PET-OMat-S (machine-learned potential) predicts that Cu2MoTi3 [No. 164] has a lowest q = 0 optical phonon frequency ν_opt (minus sign if imaginary) of 93.83 cm^-1.
PET-OMat-S (machine-learned potential) gives Al2Cs2P2S [No. 12] (remark: without LO-TO splitting) a highest phonon wavenumber at q = 0 (without LO–TO splitting) of 423 cm^-1.
r2SCAN predicts that ordered Al0.5Ga0.5N [No. 156] (1 + 1 superlattice) has an average volume per atom of 10.9 Å³ per atom.
PBEsol gives CuGaLu [No. 194] an average volume per atom of 17.5 Å³ per atom.
HSE06 gives CuFeSe2 [No. 115] (remark: not the ground state) a computed electronic band gap of 0.00 eV.
PBEsol gives AcKSeTe [No. 160] a directional harmonic mean hole mass ⟨1/m_h*⟩⁻¹ of 0.521 m0.
HSE06+D3(BJ) gives HfVS4 [P2/m] an average volume per atom of 19.0 Å³ per atom.
ωB97X predicts that ordered Cd2Sn0.5Si0.5O4 [No. 82] has a computed min. direct gap of 7.400 eV.
PBEsol gives hcp Cd [No. 194] (remark: doubtful: it relaxed to a cell whose proportions differ from the given one's by over 8%) an average volume per atom of 20.7 Å³ per atom. When Cd (P63/mmc) is measured, the volume is 21.59 Å³/atom (diffraction).
PBEsol gives GaAl2P2As [I-4m2] a bulk modulus B_0 of 81 GPa.
r²SCAN+rVV10 gives AlNi6Si [No. 123] an electronic DOS in a window of about ±0.2 eV centered on the Fermi energy of 0.579 states/eV per atom, a spin polarisation of the electronic states near the Fermi level of -65.78 % and a highest spin magnetic moment among all atomic sites of 0.251 μ_B.
PBEsol+D3 predicts that AsBrCd2 [No. 122] has an average volume per atom of 28.8 Å³ per atom.
PBEsol predicts that In3Ni3Rh3ScY2 [No. 44] has a bulk modulus B_0 of 133 GPa.
PBEsol predicts that K3Sc3SeTe5 [No. 8] has a mean electronic dielectric constant ε_∞ of 8.259 and an isotropically averaged refractive index n(λ → ∞) of 2.874.
r2SCAN predicts that Ir2VZn [No. 123] has an in-plane ρλ product of 6.574 10⁻¹⁶ Ω m² and a ρ_0 × λ (∥ c) of 6.965 10⁻¹⁶ Ω m².
PET-MAD-S 1.6 (machine-learned potential) gives AlIn6Sb7 [No. 119] (remark: without LO-TO splitting) a highest phonon wavenumber at q = 0 (without LO–TO splitting) of 302 cm^-1.